Calculated properties

Zn2YNbO6 (Cc) was studied in PBE (remark: doubtful), where its electron band mass equals 3.91 m_e. Within optB88-vdW, CrSBr (Pmmn) (without spin polarization) is found to have a computed band gap of 0.00 eV. When CrSBr (FeOCl-type layered, Pmmn) is measured, the band gap is 1.54 eV (scanning tunnelling spectroscopy). Within PBEsol, BiAgCs₂Br₆ double perovskite (uniaxial strain ε = -2.25% along [111]) is found to have a static dielectric constant κ of 15.1. Within PBE, In6PAs3Sb2 (P3m1) (-2.4% biaxial strain in the (0001) plane) (remark: doubtful: the k-mesh, or the interpolation on it, may be too coarse) is found to have a minimum first-shell distance around Sb of 3.112 Å and a maximum first-shell Sb–neighbour separation r_max of 3.151 Å. Within PBEsol, ZnPd₂Ni (P4/mmm) is found to have a Debye temperature from elastic constants of 302.1 K. CaCu5-type Co₅Y (-0.5% equibiaxial strain in (101̄0)) was studied in PBE, where its electronic density of states near the Fermi level (within about 0.2 eV) equals 1.589 states/eV per atom, its spin polarization around the Fermi energy equals -79.19 %, its largest atomic spin magnetic moment equals 1.524 μB, its energy relative to the unstrained structure equals 0.516 meV/atom and its half-trace of the in-plane stress tensor (compression negative) equals -1.121 GPa. Measurements on unstrained Co5Y (CaCu5 type, P6/mmm) find an ordered moment of 1.72 μB (for Co, 3g site, neutron diffraction). MnS (P6₃/mmc) (at 20 GPa) was studied in HSE06, where its magnetic moment per atom equals 0.00 μB/atom. Within GW (G₀W₀@PBEsol), zincblende SiGe (at 2 GPa) is found to have a computed smallest direct gap of 2.759 eV. shandite-type Sn₂Ni₃S₂ (R3̄m) (-1% equibiaxial strain in (101̄0)) was studied in rev-vdW-DF2, where its electronic density of states near the Fermi level (within about 0.2 eV) equals 0.482 states/eV per atom. GaScN₂ (P3m1) (lattice fixed to that of ScAlN₂) was studied in PET-MAD-S 1.6 (machine-learned potential), where its wavenumber of the lowest-lying optical phonon at the Brillouin zone centre (negative if imaginary) equals 147.3 cm^-1. AlScO₃ (R3m) was studied in PBE+D3(BJ) (remark: without LO-TO splitting), where its highest phonon wavenumber at q = 0 (without LO–TO splitting) equals 743 cm^-1. Within optB88-vdW, ZnSiN₂ (R3m) (-1% equibiaxial strain in (0001)) is found to have a volume of 10.6 A^3/atom. Within RPBE, tetragonal TiCaO₃ perovskite (+2% equibiaxial strain in (001)) is found to have a volume of 12.1 A^3/atom. As measured, unstrained TiCaO3 (I4/mcm) has a volume of 11.76 Å³/atom (298 K, diffraction). CaMo₆S₈ (R3̄) was studied in GFN1-xTB (tight binding), where its volume equals 17.7 A^3/atom. Within Stillinger-Weber (force field), CdHgZnTe3 (P3m1) is found to have a volume of 31.9 A^3/atom. Pb₄SSeTe₂ (Pmm2) (+1.6% equibiaxial strain in (001)) was studied in PET-MAD-S 1.6 (machine-learned potential), where its volume equals 32.3 A^3/atom.